[LDA] Au2InSn (Cm) (remark: doubtful: it includes the strain energy of another functional's geometry): energy relative to the R3m order = 24.61 meV/atom
[rSCAN] FePt3 (P4/mmm) (remark: not the ground state): density of states within about 0.2 eV of the Fermi level = 0.780 states/eV per atom, mean Fermi velocity = 4.993 10⁵ m/s, spin polarisation near the Fermi level = -34.21 %, largest spin moment on one atom = 3.303 μB [expt.: FePt3 (Cu3Au type, Pm-3m): ordered moment = 3.3 μB (for Fe, 0 K, saturation moment)]
[r2SCAN] FeTi2Si2 (P4/mbm), (100) in-plane biaxial strain of +0.5%: density of states within about 0.2 eV of the Fermi level = 0.439 states/eV per atom, spin polarisation near the Fermi level = -20.03 %, largest spin moment on one atom = 2.280 μB
[r2SCAN] HfZr4N5 (I4/mmm): density of states within about 0.2 eV of the Fermi level = 0.317 states/eV per atom
[HSE06] BeCd3S4 (I-42m), under uniaxial strain of -1% in the [110] direction: computed smallest direct gap = 2.701 eV, hole mass (harmonic mean over directions) = 0.434 m_e, energy relative to the unstrained cell = 0.590 meV/atom, uniaxial stress, positive in tension = -0.738 GPa
[r2SCAN] RbKCdO2 (I4mm), -3% biaxial strain in the (001) plane: volume = 22.1 Å³/atom
[r2SCAN] RuCu3Ga5 (I-4m2): volume = 15.5 Å³/atom
[r2SCAN] AgCuAu3Sn3 (P3m1), -1.5% biaxial strain in the (10-10) plane: density of states within about 0.2 eV of the Fermi level = 0.376 states/eV per atom, mean in-plane stress, positive in tension = -1.180 GPa
[HSE06] tetragonal WO3 (P4/nmm), sheared by +0.75% between the [001] and [100] axes (remark: doubtful: two programs disagree under PBEsol): mean distance to the nearest neighbour = 1.816 Å, shortest distance from W to its first shell of neighbours = 1.740 Å, longest distance from W to its first shell of neighbours = 2.215 Å
[r2SCAN+SOC] Nb5Sn (Cmmm): volume = 18.5 Å³/atom
[rev-vdW-DF2] MoW2Se3Te3 (P3m1), at a pressure of 1 GPa: volume = 22.5 Å³/atom
[HSE06] CuCrO2 (P63/mmc), collinear uudd ordering: largest spin moment on one atom = 2.894 μB [expt.: CuCrO2 (R-3m): ordered moment = 2.8 μB (single crystal, for Cr, 5 K, neutron diffraction)]
[r2SCAN] Cr2Rh3 (I4/mmm), sheared by +6.75% between the [110] and [001] axes: density of states within about 0.2 eV of the Fermi level = 0.936 states/eV per atom, energy relative to the unstrained cell = 30.27 meV/atom, shear stress = 10.84 GPa
[HSE06] Be4ZnTe5 (I-4m2): computed smallest direct gap = 2.660 eV, hole mass (harmonic mean over directions) = 0.306 m_e, median energy of the optical transitions = 5.899 eV
[r2SCAN] Ag3Bi2 (C2/m): volume = 23.4 Å³/atom
[optPBE-vdW] La4OsRhFe2Si8 (Cm), (001) in-plane biaxial strain of +1%: density of states within about 0.4 eV of the Fermi level = 0.551 states/eV per atom, energy relative to the unstrained cell = 2.511 meV/atom, mean in-plane stress, positive in tension = 2.157 GPa